First-principles data

Compound  Symmetry  System  experiment  Theory  Remark  Result
MgCdHF3  Cmcm, no. 63  -  -  HSE03  -  calculated smallest valence-to-conduction band gap at the same k-point 6.090 eV
6H-SiC  P63mc  -1.2% biaxial strain in the (11-20) plane  -  EDIP (force field)  -  strain energy E_s 4.637 meV per atom; avg. in-plane stress (+ = tension) -5.988 GPa
RbLaZr2O6  Amm2  -  -  PET-MAD-S 1.6 (machine-learned potential)  -  atomic volume 14.4 Å^3/atom
AlB6N6As  Fmm2, no. 42  -  -  GFN1-xTB (tight binding)  -  atomic volume 11.4 Å^3/atom
LiInHf2O6  R3, no. 146  -  -  GGA-PBEsol  -  calculated band-gap energy 3.99 eV
wurtzite CdS  P63mc  +1% biaxial strain in the (10-10) plane  -  vdW-DF-cx  -  strain energy E_s 1.117 meV per atom; avg. in-plane stress (+ = tension) 0.728 GPa
HgZnSe2  P3m1  P3m1 order with 25% unlike pairs  -  HSE  -  calculated band-gap energy 0.61 eV
HfSnS3Se  P3m1  -  -  PET-OMat-S+D3(BJ) (machine-learned potential)  -  formation energy -1.07 eV per atom
Ni2AuAg  C2/m  spins alternating (010) planes  -  GGA-PBE  -  magnetic moment per atom 0.00 Bohr magnetons per atom
Ge2SiN4  I-42d, no. 122  -2.25% (100) biaxial strain  -  HSE06@PBE  -  calculated band-gap energy 4.26 eV
rutile tantalum dioxide  P4_2/mnm, no. 136  -  -  SevenNet-0 (machine-learned potential)  -  lowest optical phonon frequency at Γ (imaginary shown as negative) 56.79 cm-1
TiMo2SiC4  P3m1, no. 156  ordered, space group P3m1, 20% unlike pairs  -  r²SCAN  -  atomic volume 12.3 Å^3/atom
B1 silver chloride  -  +1.5% (110) biaxial strain  unstrained AgCl (Fm-3m): volume 21.33 Å³/atom (diffraction)  RPBE  -  atomic volume 24.3 Å^3/atom
Y2FeAlO6  Fm-3m, no. 225  at a pressure of 20 GPa  -  GGA-PBE  -  unit cell dimension a 7.246 angstrom; mass per unit volume 6.227 g/cm³; nearest-neighbor distance averaged over all atoms 1.954 angstrom
rock-salt titanium carbide  Fm-3m, no. 225  under biaxial strain of +1.5% in the (001) plane, other dimensions fixed  -  GGA-PBEsol  without LO-TO splitting  highest-frequency Γ mode without LO–TO splitting 534 cm-1
sodium yttrium fluoride  R-3m, no. 166  -  -  optB86b-vdW  -  calculated band-gap energy 6.73 eV